We ran MACE-MPA-0 (machine-learned potential) on NbWHfTiO₈ in Pm and found that its frequency of the highest optical mode at Γ in the computed cell is 681.1 cm⁻¹ and its E_mix (ref. NbWTi₂O₈ and NbWHf₂O₈, both Pm) is 6.249 meV/atom.
We ran MACE-MPA-0 (machine-learned potential) on Y₂ScIn₂N₅ in Immm and found that its shear modulus (VRH average) is 101.9 GPa, its Young's modulus E in the Hill approximation is 251.5 GPa, its frequency of the highest optical mode at Γ in the computed cell is 519.0 cm⁻¹, its E_mix (ref. Sc₃In₂N₅ and Y₃In₂N₅, both Immm) is 14.16 meV/atom, its ν_VRH is 0.234 and its isotropic aggregate V_P is 6.742 km/s.
We ran PET-OMAD-S (machine-learned potential) on B1 InN and found that its shear modulus (VRH average) is 99.46 GPa, its Young's modulus E in the Hill approximation is 250.2 GPa, its elastic stiffness c11 is 270.4 GPa, its elastic stiffness c12 is 123.4 GPa, its elastic stiffness c44 is 121.8 GPa and its ν_VRH is 0.258.
When the (001) Ni₂GeSi surface in P2₁ (4.6 Å thick) is calculated with PBEsol, the density of states within about 0.2 eV of the Fermi energy is 0.422 states/eV per atom.
When a neutral vacancy on the Ga sublattice (V_{Ga}) (site 2 of 5) in Ga₅PAs₄ in Cm (30-site supercell) is calculated with PBEsol (remark: doubtful), the M_tot per cell is 0.394 μB and the largest single-site spin moment (m_max) is 0.074 μB.
We ran vdW-DF-cx on the (112̄0) ferroelectric LiNbO₃ surface (7.7 Å thick) and found that its electron affinity χ is 4.27 eV. Experiment gives LiNbO3 (R3c) an electron affinity of 1.5 eV.
We ran r²SCAN on hcp Sc in P6₃/mmc and found that its cell volume per atom is 24.9 A^3/atom. Experimentally, it has a volume of 24.97 Å³/atom (diffraction).
We ran r²SCAN on Cl on the S site (Cl_{S}) (site 1 of 6) in HgZnS₂ in P3m1 (1/18 substitution) and found that its unit-cell edge length a is 3.959 angstrom, its cell length c is 20.23 angstrom, its average of the 4 shortest interatomic distances from the doping site is 2.795 angstrom and its change in cell volume per atom is 1.193 %.
When In₃AsP₂ in P4mm is calculated with r²SCAN, the density of states within about 0.4 eV of the Fermi energy is 0.344 states/eV per atom.
When a neutral vacancy on the S sublattice (V_{S}) (next to 3 Sn) in TiSn₃S₄Te₄ in R3m (24-site supercell) is calculated with r²SCAN, the density of states within about 0.4 eV of the Fermi energy is 0.456 states/eV per atom.
We ran MACE-MPA-0 (machine-learned potential) on the (10-10) surface of PtVSi in P63/mmc (7.3 Å film) and found that its surface energy is 1.58 J/m2.
We ran PET-OMAD-S (machine-learned potential) on AlGaP₂ in P3m1 and found that its enthalpy of formation is -0.48 eV per atom.
When an isolated sheet of Sb₂Se₃ in Pnma (layer number N = 1) is calculated with LDA, the VBM depth below vacuum is 5.42 eV. In the lab, Sb2Se3 (orthorhombic, Pbnm setting, Pnma) shows an ionisation energy of 5.13 eV ((100) face, XPS valence band edge and secondary electron cut-off).
We ran PBE0@PBE on a neutral vacancy on the Se sublattice (V_{Se}) in Cd₄S₃Se in P3m1 (32-site supercell) and found that its calculated largest energy gap near the Fermi level is 2.373 eV and its calculated energy gap between occupied and unoccupied states is 2.373 eV.
When the (11-20) surface of NiPt in P-6m2 (8.0 Å film) is calculated with PBEsol, the density of states within about 0.2 eV of the Fermi energy is 1.559 states/eV per atom, the spin polarisation near the Fermi level is -58.80 % and the largest single-site spin moment (m_max) is 0.867 μB.
We ran PBEsol on a neutral vacancy on the Hf sublattice (V_{Hf}) in HfTaC₂ in P4/mmm (32-site supercell) and found that its mean outward relaxation of the nearest neighbours around the defect is 0.033 angstrom and its maximum host-atom displacement is 0.046 angstrom.
When neutral interstitial S (Sᵢ) in RuGeS in Pmn2₁ (24-site supercell) is calculated with r²SCAN, the maximum host-atom displacement is 1.171 angstrom.
We ran rSCAN on a (100)-oriented film of Ga₂O₃ (~12 Å thick) and found that its calculated band gap is 2.87 eV.
We ran GFN1-xTB (tight binding) on HfGeSi₄N₈ in I4̄ and found that its shear modulus (VRH average) is 60.84 GPa, its Young's modulus E in the Hill approximation is 163.3 GPa, its frequency of the highest optical mode at Γ in the computed cell is 855.1 cm⁻¹, its ν_VRH is 0.342, its isotropic aggregate V_P is 7.126 km/s and its shear sound speed (polycrystalline) is 3.492 km/s.
We ran PBEsol on the (110) LiRhAl₂ surface in Fm3̄m (12.7 Å thick) and found that its avg. NN distance r_NN is 2.540 angstrom, its slab thickness between the outermost nuclei is 11.46 angstrom and its minimum interatomic distance is 2.470 angstrom.
When Al₂Sc₄InGaN₈ in Cmmm is calculated with SevenNet-l3i5 (machine-learned potential), the enthalpy of formation is -1.17 eV per atom.
We ran WC on an isolated sheet of V₂ClF₂Br₃ and found that its largest single-site spin moment (m_max) is 1.972 μB.
We ran PBEsol on the (110) CoSi₂ surface in P4/mmm (7.6 Å thick) and found that its electron work function is 4.79 eV. When CoSi2 (Fm-3m) is measured, the work function is 4.62 eV (polycrystal).
When a neutral Sc-on-Al antisite defect (Sc_{Al}) in ScAlN₂ in P3m1 (36-site supercell) is calculated with PBEsol, the calculated largest energy gap near the Fermi level is 3.219 eV and the calculated energy gap between occupied and unoccupied states is 3.219 eV.